rhombohedral LiCu3Tc6Te3S8 in R-3c was studied in r²SCAN, where its volume equals 22.4 Å3/atom.

La4Nb4W5O27 in P4/mmm was studied in r²SCAN, where its volume equals 13.7 Å3/atom.

rhombohedral Cu3ZnGa3 in R-3m was studied in r²SCAN, where its volume equals 14.5 Å3/atom.

hexagonal SnF3 in P6/mmm was studied in r²SCAN+rVV10, where its volume equals 21.2 Å3/atom.

Within r²SCAN+U, rhombohedral Bi2Ni2O7 in R-3m is found to have a volume of 11.6 Å3/atom.

Within r²SCAN, V4Mn3Al in R3m is found to have a volume of 13.2 Å3/atom.

half-Heusler ZrCoAs was studied in r²SCAN, where its volume equals 16.3 Å3/atom.

Within r²SCAN, monoclinic BiIr2SbS2 in P21 is found to have a volume of 19.2 Å3/atom.

rhombohedral Bi2Sb2Te3 in R-3m was studied in r²SCAN+rVV10, where its volume equals 33.4 Å3/atom.

Within r²SCAN, cubic TaRuSb in F-43m is found to have a volume of 19.4 Å3/atom.

orthorhombic KHgSbTe3 in Pmn21 was studied in r²SCAN, where its volume equals 39.1 Å3/atom.

Within r²SCAN+rVV10, trigonal LiGaTe2 in P3m1 is found to have a volume of 28.8 Å3/atom.

rhombohedral MgNiPt2O6 in R3 was studied in r²SCAN+U, where its volume equals 10.5 Å3/atom.

Within r²SCAN, trigonal YMgIn3SnN6 in P3 is found to have a volume of 15.0 Å3/atom.

When La2Ti2SiO9 (C2/m) is measured, the volume is 12.42 Å³/atom (diffraction). Within r²SCAN, monoclinic La2Ti2SiO9 in C2/m is found to have a volume of 12.5 Å3/atom.

tetragonal Ag2GaBTe4 in I-4 was studied in r²SCAN, where its volume equals 27.5 Å3/atom.

Within optB86b-vdW, trigonal ordered ZnGa0.5Al1.5 in P-3m1 is found to have a volume of 16.2 Å3/atom.

tetragonal TcAlSi in P4/nmm was studied in HSEsol, where its volume equals 13.1 Å3/atom.

Within r²SCAN+U, orthorhombic OsVO4 in Cmmm is found to have a volume of 10.4 Å3/atom.

Experiment gives VO (Fm-3m) a volume of 8.57 Å³/atom (diffraction). orthorhombic VO in Cmcm was studied in r²SCAN+U, where its volume equals 10.0 Å3/atom.

ScTiPd6 in Fm-3m was studied in r²SCAN, where its volume equals 15.2 Å3/atom.

Within r²SCAN, Co3B4 in P-4m2 is found to have a volume of 7.6 Å3/atom.

Sc9CO8 in I4/mmm was studied in GGA-PBEsol, where its volume equals 10.9 Å3/atom.

tetragonal ThTiO4 in I41/amd was studied in r²SCAN+U, where its volume equals 14.9 Å3/atom.